Calculated properties

ZrTi2N3 [P4/nmm] by HISS → calculated band gap 0.00 eV
InSb2S [P-1] by DFT-PBEsol → volume 27.1 Å³ per atom
InGaAs2 [Cm] by hybrid DFT (HSE06) → formation energy -0.38 eV per atom
ErBa2PO6 [Fm-3m] by MACE-MPA-0 (machine-learned potential) → formation energy -2.86 eV per atom
GePtS2Se2 [Imm2] by PET-OMat-S (machine-learned potential) → bulk modulus 46 GPa
CsLiCdTe2 [I-4m2] by DFT-PBEsol → formation energy -0.88 eV per atom
FeGe2 [I4/mcm], at 6 GPa by DFT-PBEsol → density of states within about 0.2 eV of the Fermi level 0.495 states/eV per atom, spin polarisation near the Fermi level -30.86 %, largest spin moment on one atom 1.093 μB; vs measured: FeGe2 (I4/mcm) at ambient pressure: ordered moment = 1.2 μB (for Fe)
HgMg4Se2Te3 [Imm2] by HSEsol → calculated band gap 1.95 eV
Mg2SeTe [R-3m] by DFT-PBEsol → lowest optical phonon at the zone centre (negative if imaginary) 78.79 cm⁻¹, mean electronic relative permittivity 7.941, long-wavelength refractive index (mean over directions) 2.818
ordered Mg0.5Hg0.5O [R-3m], -1% uniaxial strain along [1-100] by DFT (r2SCAN) → energy relative to the unstrained cell 0.678 meV/atom, uniaxial stress, positive in tension -1.359 GPa
AgNaK2O2 [P-4m2] by rVV10 → volume 17.4 Å³ per atom
Zn2Pd2Ca [Fmmm] by hybrid DFT (HSE06) → volume 19.1 Å³ per atom
In3BP3Sb [Amm2] by RS-DDH → calculated smallest direct gap 0.757 eV
Au2InGaTe4 [I-42m] by DFT-PBEsol → calculated band gap 0.00 eV
InAl2Co5 [I4/mmm] by WC (remark: doubtful: it includes the strain energy of another functional's geometry) → formation energy -0.15 eV per atom
SnCSi6 [P-42m] by DFT-PBEsol → bulk modulus 96 GPa
ordered Ta0.25Nb0.75S2 [R3m] by r2SCAN+D3(BJ) → density of states within about 0.4 eV of the Fermi level 0.606 states/eV per atom
CrWV4 [P4/mmm] by DFT-PBEsol → lattice constant a 2.971 Å, lattice constant c 8.876 Å, density 9.320 g/cm³, mean distance to the nearest neighbour 2.556 Å, mean distance from V to its 14 nearest neighbours 2.741 Å
SnCuNi2 [I-4m2] by BLYP → volume 14.4 Å³ per atom; vs measured: SnCuNi2 (Fm-3m): volume = 13.05 Å³/atom (diffraction)
ordered Ge0.5Si0.5C [P-4m2], +2.4% biaxial strain in the (001) plane by hybrid DFT (HSE06) → calculated band gap 2.55 eV
InCo2Ge2 [P-3m1] by SCAN → formation energy -0.01 eV per atom
Mo2GeSn [R-3m] by PET-OMat-S (machine-learned potential) → volume 22.4 Å³ per atom
Ir3Nb [P63/mmc], on the lattice of WIr3 by hybrid DFT (HSE06) → lowest optical phonon at the zone centre (negative if imaginary) 123.3 cm⁻¹
Pb2Ge3SeTe4 [Imm2] by DFT (r2SCAN) (remark: without LO-TO splitting) → highest zone-center phonon 180 cm⁻¹
Al3Ti3Si2C4 [P-3m1] by DFT (LDA) (remark: doubtful: it includes the strain energy of another functional's geometry) → formation energy -0.36 eV per atom
BiCoMgK3O6 [C2] by PET-OMat-S (machine-learned potential) (remark: without LO-TO splitting) → highest zone-center phonon 507 cm⁻¹
Ga5InAs6 [P31m] by GW (G₀W₀@HSE06) → calculated band gap 1.34 eV
Zn6S5Te [Cm], -1% uniaxial strain along [010] by hybrid DFT (HSE06) → calculated band gap 1.73 eV
HgCdMg2SSe3 [Amm2] by MACE-MPA-0 (machine-learned potential) → transverse speed of sound in a polycrystal 1.827 km/s, elastic Debye temperature 201.4 K
MgCd2S3 [P-3m1], -1.5% biaxial strain in the (0001) plane by PET-OMAD-S (machine-learned potential) → volume 18.6 Å³ per atom
Sn2Cu2Ca [C2/m], -0.5% uniaxial strain along [001] by MACE-MPA-0 (machine-learned potential) → lowest optical phonon at the zone centre (negative if imaginary) 80.78 cm⁻¹
Ba6SSe3Te2 [C2/m] by DFT (r2SCAN) → lattice constant a 20.82 Å, lattice constant b 4.769 Å, lattice constant c 9.569 Å, density 4.842 g/cm³, mean distance to the nearest neighbour 3.321 Å, β of the conventional cell 103.3 °